crystal	space group	system	functional	remark	result	observed
YMn2Ge2	I4/mmm	-	r²SCAN	-	volume 18.1 A^3/atom	-
Ba₅Sb₄	Cmce	-	r2SCAN+rVV10	-	magnetic moment per atom 0.00 μ_B/atom	-
zincospiroffite (Zn₂Te₃O₈)	-	-	HSE06	-	calculated smallest valence-to-conduction band separation at the same k-point 4.83 eV; calculated energy gap including spin-orbit interaction 4.80 eV; ρ 5.41 g/cc; formation energy ΔE_cp relative to the most competing phases -11 meV atom⁻¹	band gap 3.75 eV (single crystal, optical absorption)
Fe4AlGe	C2/m	-	r²SCAN	-	ΔE_f -0.11 eV per atom	-
cadmium orthogermanate	Pnma	-	r²SCAN	-	ρ 5.25 g/cc; formation energy ΔE_cp relative to the most competing phases 70 meV atom⁻¹; E_coh 3.98 eV per atom	Cd2GeO4 (olivine, Pnma): density 6.4 g/cm³ (direct density measurement)
CaPd₅	P6/mmm	-	r²SCAN	-	calculated VBM–CBM gap 0.00 eV	-
CaPrCrO₄	Cmc2₁	-	r2SCAN+rVV10	-	ρ 5.66 g/cc; formation energy ΔE_cp relative to the most competing phases 43 meV atom⁻¹	-
As₂Se₂S	Pnma	-	r2SCAN+rVV10	-	magnetic moment per atom 0.00 μ_B/atom	-
Li3NdTe3	R-3	-	r2SCAN+rVV10	-	bulk modulus K 29 GPa	-
Li₅YS₄	Immm	-	HSE06	-	calculated VBM–CBM gap 3.40 eV	-
ullmannite (nickel antimonide sulfide)	-	-	r²SCAN	-	ρ 6.76 g/cc; formation energy ΔE_cp relative to the most competing phases -12 meV atom⁻¹; E_coh 3.73 eV per atom; electronic DOS g(E_F) 0.40 per eV per atom	density 6.65 g/cm³ (ullmannite)
Hf2ZnN	Cmcm	-	r²SCAN	-	volume 14.9 A^3/atom	-
ZnAlAsS	Pca2₁	-	r²SCAN	-	electronic contribution to the dielectric constant from r2SCAN 6.79	-
Mg₂₄Zn₇BeTe₃₂	P-43m	-	HSEsol	-	calculated VBM–CBM gap 2.78 eV	-
Ba₆SnNb₄O₁₈	R-3m	-	r2SCAN+rVV10	-	volume 14.2 A^3/atom	-
double perovskite La₂NiTiO₆ (010)	-	on: anion, u: Ni 1	r2SCAN+U with 1 eV on Ni	-	ΔE_H* (anion site) -0.22 eV	-
AuInSe₂	R-3m	-	r2SCAN+rVV10	-	ΔE_f -0.38 eV per atom	-
Fe₁₃Pt₃	Amm2	-	r²SCAN	-	bulk modulus K 192 GPa	-
CaHfSi2O7	C2	-	HSE06	-	ΔE_f -3.23 eV per atom	-
CsCuZrSe₃	Cmcm	-	r²SCAN	-	calculated smallest valence-to-conduction band separation at the same k-point 0.53 eV	-
RbCaVO4	P21/m	-	r²SCAN	-	ΔE_f -2.82 eV per atom	-
Ba₂₄Pt₃Ti₂₀GeO₇₂	P3m1	-	r²SCAN	-	ΔE_f -3.16 eV per atom	-
Nb₃P	I-4	-	r²SCAN	-	volume 16.5 A^3/atom	-
MoAl₁₂	Im-3	-	the RPA on the rivals' mixture (on r2SCAN's orbitals)	-	RPA energy relative to competing phases -16 meV atom⁻¹	-
Ga4TeSe3	P63mc	-	r²SCAN	-	lowest E_f (antisite pair) 2.48 eV	-
ZrAu₃ (001)	Pmmn	-	r²SCAN	-	specific surface energy 1.34 J/m²	-
Ba₅Al₅Sn (0001)	P-6m2	-	r²SCAN	on the Ba side of (0001), C next to Ba, H to Al and Ba	E_a(CH₄* dissociation, r2SCAN) 1.35 eV; dissociative adsorption barrier of gas-phase CH₄ (r2SCAN) 1.232 eV; E_ads(dissociated CH₄, adjacent fragments, r2SCAN) 0.24 eV; CH₄ dissociation TS energy (r2SCAN) 1.23 eV	-
LiCu₂PSe₄	Pmn2₁	-	HSE06	-	calculated VBM–CBM gap 1.84 eV	-
Ba₃V₂O₇	I4/mmm	-	HSE06	-	magnetic moment per atom 0.00 μ_B/atom	-
Ag₂HgSe₂	P2₁/c	-	optB86b-vdW	-	volume 22.7 A^3/atom	-
Hf₂AlN MAX phase	P6₃/mmc	interstitial Co	revTPSS	-	Co–host binding energy for a single guest atom -0.32 eV; relaxation volume Ω_rel of an interstitial cobalt atom 5.4 Å3; net spin moment change of the simulation cell after inserting one cobalt atom 0.00 Bohr magnetons	-
RaTi₂O₅ (010)	Pnma	-	r²SCAN	-	specific surface energy 0.75 J/m²	-